Simulation summary

| crystal | symmetry | case | theory | result | measured |
|---|---|---|---|---|---|
| AuAg9InSn | P4mm | +2% uniaxial strain along [001] | DFT-r2SCAN | mean atomic volume 18.2 Å³/atom | - |
| pseudobrookite MgTi2O5 | - | +1.5% (001) biaxial strain | rigid-ion Morse (force field) | mean atomic volume 11.9 Å³/atom | unstrained MgTi2O5 (Cmcm): volume 11.37 Å³/atom (diffraction) |
| TaWNb2P4 | Amm2 | - | PET-OMat-S (machine-learned potential) | VRH shear modulus G 128.4 GPa; Young's modulus E in the Hill approximation 316.3 GPa; ν_VRH 0.232; speed of sound (longitudinal, polycrystalline) 6.418 km s⁻¹; polycrystalline shear wave velocity 3.792 km s⁻¹; ΘD (elastic) 499.7 K | - |
| ordered Hf1.5Ti0.5N | Amm2, #38 | [001] axis strained uniaxially by +1.2% | DFT-PBE | mean atomic volume 14.8 Å³/atom | - |
| KGe3P3 | Pmc21, #26 | +1.2% (001) biaxial strain | DFT (LDA) | cell parameter a 3.657 Å; b lattice parameter 9.022 Å; c 10.29 Å; crystallographic density Dx 3.422 g/cc; nearest-neighbor distance averaged over all atoms 2.461 Å; shortest Ge nearest-neighbour distance 2.307 Å | - |
| Sc6InN7 (scandium indium nitride) | R-3m, #166 | [11-20] axis strained uniaxially by +2.25% | PET-OMat-S (machine-learned potential) | total energy per atom referenced to zero strain 6.088 meV per atom; σ_uniaxial (tensile > 0) 7.253 GPa | - |
| half-Heusler TiNiGe | - | - | DFT-PBEsol | lowest zone-center optical phonon frequency (negative if imaginary) 247.6 1/cm; average ε∞ 21.68; polarization-averaged long-wavelength refractive index 4.657; ne − no 0.000 | - |
| 6H-ZnS | P63mc | -4.5% uniaxial strain along [0001] | r2SCAN+D3(BJ)-ATM | calculated minimum direct band gap 2.515 eV | unstrained ZnS (6H, P63mc): band gap 3.84 eV |